Simulation summary

tetragonal silver gallium telluride (I-42d) was studied in TPSSh, where its calculated band gap equals 1.00 eV. When it is measured, the band gap is 1.32 eV. orthorhombic NiAgCu3 (Imm2) (+1.5% biaxial strain in the (001) plane) was studied in MS1, where its density of states within about 0.2 eV of the Fermi level equals 0.447 states/eV per atom.